First-principles data

| formula | symmetry | system | experimental value | theory | remark | volume per atom [Å^3/atom] |
|---|---|---|---|---|---|---|
| CoNbO4 | Cmmm | at 5 GPa | CoNbO4 (C2/m) at ambient pressure: volume 11.76 Å³/atom (diffraction) | CHGNet 0.3.0 (machine-learned potential) | - | 10.4 |
| hexagonal TiWAl | P-6m2 | P = 2.5 GPa | - | EAM (force field) | - | 17.5 |
| K2WAgCl6 | Fm-3m | - | - | GGA-PBEsol | - | 25.3 |
| cubic CsSnBr3 | - | - | - | r2SCAN+D3(BJ) | - | 39.0 |
| cubic GaSb3N4 | P-43m | - | - | PET-OMAD-S (machine-learned potential) | - | 16.5 |
| tetragonal SrNi2As2 | I4/mmm | - | - | GGA-PBEsol | - | 17.2 |
| bulk Janus 3R-MoSSe | - | - | - | GFN1-xTB (tight binding) | doubtful: it relaxed to a cell whose proportions differ from the given one's by over 8% | 18.6 |
| monoclinic ordered Sc0.5In0.25Al0.25N | C2/m | - | - | GGA-PBE | - | 11.1 |
| beta-Co | - | spins antiparallel between neighbouring (111) planes | Co (Fm-3m): volume 11.17 Å³/atom (diffraction) | PW91 | - | 10.3 |
| trigonal ordered Cd0.5Hg0.5S0.5Se0.5 | P3m1 | - | - | RPBE+U | - | 29.7 |
| Ge5Si11 | Pm | +2% biaxial strain in the (010) plane | - | PET-OMAD-S (machine-learned potential) | - | 21.4 |
| SrPbNb2O6 | P4/mmm | - | - | optB86b-vdW | - | 13.3 |
| trigonal LaYO3 | P3m1 | +1.2% strain applied along the [1-100] axis | - | LDA | - | 14.4 |
| tetragonal SrAg2As2 | P4/nmm | - | - | PET-OMat-S (machine-learned potential) | - | 22.7 |
| zinc-blende BP | F-43m | - | volume 11.77 Å³/atom (diffraction) | GGA-PBE | - | 11.7 |
| IrRh2Co9 | P-62m | +2.25% biaxial strain in the (0001) plane | - | GGA-PBE | - | 12.4 |
| tetragonal Pb2TiNbO6 | P4/mmm | P = 5 GPa | - | SevenNet-0 (machine-learned potential) | - | 12.9 |
| rhombohedral HfTa2WC4 | R3m | under biaxial strain of -3% in the (0001) plane | - | MACE-MPA-0 (machine-learned potential) | - | 10.9 |
| L12 Cu3Ag | Pm-3m | under biaxial strain of -2% in the (001) plane | - | PET-OMat-S (machine-learned potential) | - | 13.2 |
| hexagonal ZnTe | P6_422 | under biaxial strain of +2.25% in the (0001) plane | unstrained ZnTe (F-43m): volume 28.22 Å³/atom (diffraction) | GGA-PBE | - | 27.4 |
| hexagonal AcCl3 | P6_3/m | - | volume 28.74 Å³/atom (diffraction) | r²SCAN | - | 29.4 |
| GaAlP2 | P3m1 | -1.2% biaxial strain in the (11-20) plane | - | GGA-PBE | - | 20.5 |
| HfSnSe4 | P-3m1 | at 6 GPa | - | LDA | - | 21.5 |
| wurtzite CdTe | P6_3mc | - | CdTe (F-43m): volume 34.01 Å³/atom (diffraction) | LDA | - | 33.1 |
| monoclinic AuInI4 | C2/m | - | - | MACE-MPA-0+D3(BJ) (machine-learned potential) | - | 34.5 |
| rhombohedral Pd2Ni3 | R-3m | - | - | MACE-MPA-0 (machine-learned potential) | - | 12.9 |
| orthorhombic HfSi2O6 | C222 | P = 4 GPa | - | MACE-MPA-0 (machine-learned potential) | - | 16.5 |
| monoclinic HfO2 | - | - | volume 11.53 Å³/atom (diffraction) | PET-MAD-S 1.6 (machine-learned potential) | - | 11.6 |
| Mg2GeSiN4 | Pc | - | - | GGA-PBEsol | - | 11.2 |
| cubic Mo | Fm-3m | - | Mo (Im-3m): volume 15.59 Å³/atom (diffraction) | GGA-PBE | - | 16.0 |
| tetragonal Mn2FeCo | P4/mmm | +2% strain applied along the [001] axis | - | GGA-PBEsol | - | 10.9 |
| trigonal Pb3C2Ge | P3m1 | - | - | PET-OMat-S (machine-learned potential) | - | 23.3 |